Computed values

| compound | symmetry | case | method | remark | highest optical phonon frequency at Γ [cm-1] | expt. |
|---|---|---|---|---|---|---|
| rhombohedral cadmium metatitanate (CdTiO₃) | R3c, rhombohedral | lattice parameters set to MgTiO₃ values | r²SCAN | without LO-TO splitting | 905 | unstrained CdTiO3 (R-3): highest zone-centre phonon = 694 cm⁻¹ (powder, Raman spectroscopy) |
| tetragonal Zr-Ru-Ir compound ZrRuIr₆ | P4/mmm, tetragonal | - | GGA-PBEsol | without LO-TO splitting | 236 | - |
| tetragonal Ta-Mn-Ir compound TaMnIr₂ | I4̄m2, tetragonal | - | GGA-PBEsol | not the ground state; without LO-TO splitting | 236 | - |
| Ge3Ga3Sb3SeS2 | P31m | -2% uniaxial strain along [11-20] | HSE06+D3(BJ) | without LO-TO splitting | 317 | - |